## PNO in Cc, F substituting for O, 1 in 12
GW (G0W0 from r²SCAN) results
remark: doubtful
theoretical widest gap in the density of states around EF: 3.833 eV

## Al1 As1, Bi_As defect, 12.5% Bi substitution
AM05 results
theoretical widest gap in the density of states around EF: 0.700 eV
theoretical energy gap between occupied and unoccupied states: 0.700 eV
measured: undoped Al1 As1 (F-43m): band gap 2.16 eV

## In3AlSe6 in Cm
DD-RSH-CAM results
theoretical widest gap in the density of states around EF: 1.281 eV
theoretical energy gap between occupied and unoccupied states: 1.281 eV

## Cs2 F6 K1 Mo1 in Fm-3m, #225, V_Cs× defect, 30 atoms per supercell
DD-PBE0 results
theoretical widest gap in the density of states around EF: 3.907 eV
theoretical energy gap between occupied and unoccupied states: 0.000 eV
total spin magnetic moment of the cell: 8 μ_B
maximum spin magnetic moment on a single atom: 2.023 μ_B

## Pb2 S1 Te1 in R3m, #160
BEEF-vdW results
theoretical widest gap in the density of states around EF: 1.141 eV
theoretical energy gap between occupied and unoccupied states: 1.141 eV

## Ba1 Co2 F6 in P-31m, #162, Mn_Co defect, sublattice concentration 1/6
HSE06 hybrid DFT results
theoretical widest gap in the density of states around EF: 5.084 eV
theoretical energy gap between occupied and unoccupied states: 5.084 eV
total spin magnetic moment of the cell: 20 μ_B
maximum spin magnetic moment on a single atom: 4.468 μ_B

## In7 Te10 in R32, #155, Bi_Te defect (site 2 of 5), sublattice concentration 1/20
r2SCAN meta-GGA results
theoretical widest gap in the density of states around EF: 0.960 eV
theoretical energy gap between occupied and unoccupied states: 0.000 eV

## monoclinic ZnMoO4
DSH+SOC results
theoretical widest gap in the density of states around EF: 4.352 eV
theoretical energy gap between occupied and unoccupied states: 4.352 eV
measured: band gap 3.22 eV (wolframite)